First-principles data

- ScInSi2O7 (C2), neutral Si vacancy, 33-atom cell: HSEsol computed maximum bandgap in the neighbourhood of the Fermi energy 2.321 eV, computed E<sub>LUMO</sub> − E<sub>HOMO</sub> 1.758 eV, net μ<sub>spin</sub> per cell 4 Bohr magnetons, largest on-site spin moment 1.026 Bohr magnetons
- TaNbC<sub>2</sub> (P4/mmm, No. 123), (110) surface, slab thickness = 4.4 Å: GGA-PBEsol specific surface energy 1.91 J m-2
- Si6Ge5Sn (P3m1): PBEsol0 computed maximum bandgap in the neighbourhood of the Fermi energy 1.406 eV, computed E<sub>LUMO</sub> − E<sub>HOMO</sub> 1.406 eV
- GaAlS<sub>3</sub> (Cc, No. 9): GGA-PBEsol effective mass of electrons 0.30 mₑ
- CdHgZn<sub>2</sub>S<sub>4</sub> (P3m1, No. 156), neutral zinc vacancy (site 2 of 2), 32 atoms per supercell, pure elements as reference: GGA-PBEsol E<sub>f</sub> 3.80 eV
- GeS<sub>2</sub> (P4<sub>2</sub>/nmc, No. 137), 2D form, 3 layers thick: HSE06@PBE EA 4.08 eV
- TaAl (P4/mmm, No. 123), neutral aluminum-on-tantalum antisite defect, 32-atom host supercell: GGA-PBEsol density of electronic states g(E) within roughly 0.4 eV on either side of the Fermi level 0.452 states/eV per atom
- In<sub>4</sub>AlP<sub>2</sub>As<sub>3</sub> (I-4m2, No. 119), (100) surface, slab thickness = 8.4 Å: PET-MAD-S 1.6 (machine-learned potential) specific surface energy 0.67 J m-2
- Al<sub>2</sub>AsSb (Pmn2<sub>1</sub>, No. 31): PW91 (remark: doubtful) hole effective mass (harmonic mean over directions) 0.345 mₑ
- Y<sub>2</sub>Sc<sub>3</sub>N<sub>5</sub> (I4/mmm, No. 139), (110) surface, slab thickness = 7.0 Å: GGA-PBEsol ionisation energy 3.25 eV
- Mg<sub>2</sub>SnSiN<sub>4</sub> (I-4, No. 82), (100) surface, slab thickness = 11.8 Å: SCAN (remark: doubtful: it includes the strain energy of another functional's geometry) specific surface energy 3.13 J m-2
- Sn<sub>3</sub>C<sub>2</sub>Ge (P3m1, No. 156), neutral copper interstitial defect, 24 atoms per supercell, pure elements as reference: GGA-PBE E<sub>f</sub> 1.12 eV
- MgBe<sub>2</sub>As<sub>2</sub> (P-3m1, No. 164): r²SCAN a-axis length 3.779 Å, c 6.418 Å [experiment: a = 3.781 Å (Guinier powder X-ray diffraction)]
- ZnCdRh<sub>4</sub>O<sub>8</sub> (F-43m, No. 216), neutral rhodium vacancy, 28-atom host supercell: GGA-PBEsol mean outward NN displacement Δr around the defect 0.202 Å, maximum atomic displacement in the host lattice 0.268 Å
- In2SeS (Pmn21): PET-OMat-S (machine-learned potential) (remark: doubtful: it relaxed to a cell whose proportions differ from the given one's by over 8%) E<sub>f</sub> -0.50 eV per atom
- thiospinel CuTi<sub>2</sub>S<sub>4</sub> (Fd-3m, No. 227): PET-OMat-S (machine-learned potential) V/N 17.9 Å³ per atom [experiment: volume = 17.89 Å³/atom (293 K, diffraction)]